First-principles data

When Al1 O5 Sc1 Zr1 (space group No. 38) (under an applied pressure of 6 GPa) is calculated with MS2, the V/N is 12 Å³/atom.
We ran MACE-MPA-0 (machine-learned potential) on Pt1 Rh2 (space group No. 155) and found that its V/N is 15 Å³/atom.
When Y₂GeO₅ (yttrium oxyorthogermanate) (space group No. 15) is calculated with PBEsol, the V/N is 14 Å³/atom. Measurements on it find a volume of 14.09 Å³/atom (300 K, diffraction).
When In6 Se7 (space group No. 11) is calculated with SevenNet-0 (machine-learned potential), the V/N is 27 Å³/atom. Measurements on In6 Se7 (P21) find a volume of 25.55 Å³/atom (diffraction).
We ran PBE on body-centered cubic silver and found that its V/N is 18 Å³/atom. Measurements on Ag (Fm-3m) find a volume of 17.06 Å³/atom (diffraction).
We ran LDA on B1 In1 N1 Sb1 (space group No. 156) and found that its V/N is 16 Å³/atom.
We ran rSCAN on Pd3Au2CuSn6 (space group P-3m1) and found that its V/N is 21 Å³/atom.
When chalcopyrite copper indium sulfide (space group No. 122) is calculated with PET-OMat-S (machine-learned potential), the V/N is 22 Å³/atom. When CuInS2 (I-42d) is measured, the volume is 21.04 Å³/atom (diffraction).
When Ca1 Y1 (space group No. 221) is calculated with PET-MAD-S 1.6 (machine-learned potential), the V/N is 36 Å³/atom.
We ran PBEsol on Fe2 Mn1 Ni9 (space group No. 123) ((110)-plane biaxial strain: +1.5%) and found that its V/N is 11 Å³/atom.
We ran CHGNet 0.3.0 (machine-learned potential) on O6 Pb2 Sn1 Ti1 (space group No. 225) (+3% [001] uniaxial strain) and found that its V/N is 13 Å³/atom.
We ran PET-OMat-S (machine-learned potential) on Pt1 Ru3 (space group No. 71) and found that its V/N is 15 Å³/atom.
When Hf1 O8 Ti3 (space group No. 65) is calculated with SevenNet-l3i5 (machine-learned potential), the V/N is 11 Å³/atom.
When GaBNAs (space group P-6m2) (-1% uniaxial strain along [11-20]) is calculated with PBE+D3(BJ), the V/N is 16 Å³/atom.
We ran MACE-MPA-0 (machine-learned potential) on naquite (iron monosilicide) and found that its V/N is 11 Å³/atom.
When Cs2SnBrClI4 (space group I4mm) (+1.5% biaxial strain in the (001) plane) is calculated with LDA, the V/N is 36 Å³/atom.
When LaYO3 (space group P3m1) is calculated with LDA, the V/N is 14 Å³/atom.
When Ge3 N8 Si3 (space group No. 174) (+3% [0001] uniaxial strain) is calculated with PET-OMat-S (machine-learned potential), the V/N is 12 Å³/atom.
When Ag2 In1 (space group No. 194) (under an applied pressure of 2.5 GPa) is calculated with CHGNet 0.3.0 (machine-learned potential), the V/N is 19 Å³/atom.
We ran PBEsol on Pb1 S1 Se1 Sn1 (space group No. 160) and found that its V/N is 26 Å³/atom.
When Al3 In3 Zr2 (space group No. 115) is calculated with PET-OMAD-S (machine-learned potential), the V/N is 19 Å³/atom.
When Bi₂WO₆ (bismuth tungstate) (space group No. 41) (+1.6% [001] uniaxial strain) is calculated with PBEsol, the V/N is 14 Å³/atom. Experimentally, unstrained Bi2WO6 (Pca21) has a volume of 13.53 Å³/atom (296 K, diffraction).
We ran WC on As2 Ca1 Mg2 (space group No. 164) and found that its V/N is 23 Å³/atom. When it is measured, the volume is 23.26 Å³/atom (diffraction).
When HfNb3O8 (space group Pmmm) is calculated with r2SCAN, the V/N is 12 Å³/atom.